When 1T-Lu2CCl2 (P-3m1) is calculated with r²SCAN+rVV10, the mass density is 7.16 g/cm3, the decomposition energy (negative if stable) is -50 meV atom⁻¹ and the cohesive energy E_c is 5.78 eV/atom.
We ran r²SCAN on BaSr6O12 (#12) and found that its net magnetic moment μ is 0.00 μ_B/atom.
When 3-fold coordinated V_O with a neighboring Ti atom in HfO2 for Δμ(O) = −3 eV is calculated with VASP (PBEsol, Makov-Payne) (remark: Fermi level 2 eV below the conduction edge), the formation energy is 1.57 eV.
We ran r²SCAN+D4 on niobium dioxide fluoride (#38) and found that its heat of formation is -2.99 eV/atom.
We ran our DFT code (r²SCAN) on ZnTe on GaInAsSb (ε = +0.25%) with cation-first stacking (remark: positive if it keeps its carrier in the second material) and found that its VBM offset is 0.677 eV and its conduction band edge offset is 1.11 eV.
When TaC on 1.8 nm HfO2 and 0.5 nm SiO2, oxygen plane with 1 C and 2 N, contact plane with 3 Hf and 1 W is calculated with our DFT code (PBE), the V_T is -0.0115 V, the log₁₀ J_g is -1.40 A/cm², the channel sheet density N_s is 13.7 10¹²/cm², the effective metal work function is 4.18 eV and the work of separation W_sep is 7.72 J m⁻².
When the molybdenum(III) impurity in Cs2LiInCl6 at a pressure of 3 gigapascals is calculated with VASP and PySCF (embedded CASSCF), the ²E excitation energy is 1.719 eV, the energy difference between the ⁴T_2 absorption and emission maxima is 0.531 eV and the energy of the emitted photon is 1.719 eV.
We ran an estimate of Ce³⁺'s light (PBEsol ΔSCF and a learned potential's force constants) on cubic yttrium oxide fluoride (#216) and found that its estimated Stokes shift of the Ce³⁺ emission is 0.04 eV and its estimated bandwidth of each component of the Ce³⁺ emission doublet at room temperature is 85 meV.